First-principles data

We ran PET-OMAD-S (machine-learned potential) on Ti3V2C5 (titanium vanadium carbide) (C2/m, no. 12) and found that its volume is 9.4 A^3/atom.
We ran hybrid DFT (HSE06) on Zr4Ta2C5 (zirconium tantalum carbide) (C2/m, no. 12) and found that its volume is 13.3 A^3/atom.
When RaAs2O6 (P-31m, no. 162) is calculated with r2SCAN+rVV10, the volume is 13.9 A^3/atom.
We ran PET-OMat-S+D3(BJ) (machine-learned potential) on C7NH3S (P1, no. 1) and found that its volume is 10.8 A^3/atom. In experiments on it, the volume is 10.49 Å³/atom (diffraction).
When GaAl2B2As5 (R3m, no. 160) is calculated with DFT (r2SCAN), the volume is 19.1 A^3/atom.
We ran r2SCAN+SOC on intermetallic MgTaIrZn (F-43m, no. 216) and found that its volume is 15.5 A^3/atom.
When MgAuInTe3 (magnesium gold indium telluride) (P1, no. 1) is calculated with DFT (r2SCAN), the volume is 33.5 A^3/atom.
When In9GaPb2 (Pmmm) is calculated with DFT (PBEsol), the volume is 25.9 A^3/atom.
We ran DFT (PBEsol) on Li2InSbSe4 (I-4m2) and found that its volume is 21.7 A^3/atom.
When TaNb3Zn4 (I4mm) is calculated with mBEEF, the volume is 16.5 A^3/atom.
When MgPbSe2 (R3m) is calculated with hybrid DFT (HSE06), the volume is 24.9 A^3/atom.
We ran hybrid DFT (HSE06) on Pd3PtSi8 (palladium platinum silicide) (C2/m, no. 12) and found that its volume is 15.7 A^3/atom.
We ran DFT (r2SCAN) on Mg3ZnC4N8 (C2, no. 5) and found that its volume is 13.6 A^3/atom.
When Nb3WCo2 (P4/mmm) is calculated with DFT (r2SCAN), the volume is 15.5 A^3/atom.
We ran DFT (r2SCAN) on Ta3O7F (Cmmm, no. 65) and found that its volume is 12.1 A^3/atom.
We ran hybrid DFT (HSE06) on Zr2TaTiO8 (zirconium tantalum titanium oxide) (C222, no. 21) and found that its volume is 13.5 A^3/atom.
We ran DFT (PBEsol) on NiGaSi2O6 (R3, no. 146) and found that its volume is 9.0 A^3/atom.
When Zr3NbS8 (zirconium niobium sulfide) (R-3m, no. 166) is calculated with rev-vdW-DF2, the volume is 22.0 A^3/atom.
When CoCuPt2NiAl5 (Amm2, no. 38) is calculated with hybrid DFT (HSE06), the volume is 13.3 A^3/atom.
We ran PET-OMat-S+D3(BJ) (machine-learned potential) on Cs2AuAs (Cmcm) and found that its volume is 35.9 A^3/atom.
We ran DFT (r2SCAN) on RuRhTe4 (ruthenium rhodium telluride) (P2_1/c, no. 14) and found that its volume is 22.6 A^3/atom.
When intermetallic PdNiIn2 (Fm-3m, no. 225) is calculated with MACE-MPA-0 (machine-learned potential), the volume is 16.8 A^3/atom.
When Sn4TeSe3 (Pm-3m, no. 221) is calculated with DFT (PBEsol), the volume is 27.4 A^3/atom.
When CdHgS2 (cadmium mercury sulfide) (R-3m, no. 166) is calculated with SG4, the volume is 26.1 A^3/atom.
When ZrTiAg (P4/nmm) is calculated with MS-B86bl, the volume is 19.1 A^3/atom.
When Cs2IrClBr5 (I4mm) is calculated with DFT (PBEsol), the volume is 31.9 A^3/atom.
We ran PET-OMat-S (machine-learned potential) on barium thiosilicate (Ba2SiS4) (Ama2, no. 40) and found that its volume is 29.3 A^3/atom.
When Y2Cu2GeSn (P3m1, no. 156) is calculated with MACE-MPA-0 (machine-learned potential), the volume is 20.5 A^3/atom.
When RuWO5 (ruthenium tungsten oxide) (Pmma, no. 51) is calculated with CHGNet 0.3.0 (machine-learned potential), the volume is 13.6 A^3/atom.
We ran DFT (r2SCAN) on La2CuZnSi2 (lanthanum copper zinc silicide) (P-6m2, no. 187) and found that its volume is 22.1 A^3/atom.
We ran PET-MAD-S 1.6 (machine-learned potential) on ScIn2Te4 (scandium indium telluride) (Imma, no. 74) and found that its volume is 33.7 A^3/atom.
When YGeS (P4/nmm, no. 129) is calculated with PET-OMat-S (machine-learned potential), the volume is 21.1 A^3/atom.